| crystal | space group | system | theory | remark | result | lab value |
|---|---|---|---|---|---|---|
| Mo2Ti(010) surface | P2_1/m | 8.8 Å slab | PET-OMat-S (machine-learned potential) | - | surface energy σ 2.37 J/m² | - |
| Al4As3Sb(010) surface | Cm | 4.1 Å slab | GGA-PBE | - | surface energy σ 0.51 J/m² | - |
| ZrSnN2Cl2 | C2/m | - | PBE+D3(BJ) | - | average interlayer distance d 9.416 Å | - |
| AlCuRu2 | Pmn2_1 | - | GGA-PBEsol | - | calculated bandgap energy 0.00 eV | - |
| rock-salt TiN | - | - | GGA-PBE | - | D(E) averaged from about 0.2 eV below to about 0.2 eV above E_F 0.426 states/eV per atom; Fermi-surface average of v_F 7.017 10⁵ m/s | - |
| CdMgSSe | P3m1 | - | HSE06@PBE | - | calculated bandgap energy 2.61 eV | - |
| Fe | Fm-3m | - | r²SCAN | doubtful | D(E) averaged from about 0.4 eV below to about 0.4 eV above E_F 1.613 states/eV per atom; G_H 186.0 GPa; E_Hill 466.2 GPa; c11 458.8 GPa; c12 243.2 GPa; c44 268.0 GPa | Fe (Im-3m): Young's modulus 212 GPa (polycrystal, 293 K, flexural resonance); Fe (α, Im-3m): shear modulus 80 GPa (298 K) |
| Mg3Pb2SnSe6(010) surface | C2/m | 12.4 Å slab | GGA-PBE | - | surface energy σ 0.36 J/m² | - |
| CaAg2P2 | I4/mmm | (100) surface, 4.2 Å film | GGA-PBE | - | calculated bandgap energy 0.00 eV | - |
| WNbS4 | Cm | 2D slab, layer count 2 | r²SCAN+rVV10 | - | workfunction 6.11 eV | - |
| IrLiCs2C6N6 | Fm-3m | neutral point defect N_{C}, relative to the pure elements, supercell of 32 atoms | MACE-MPA-0 (machine-learned potential) | doubtful: the cell's symmetry or starting geometry may have kept it from a lower structure | ΔE_f 0.20 eV | - |
| Ga3Te2Se | - | 2D slab | BLYP | doubtful | electron affinity χ 3.72 eV | - |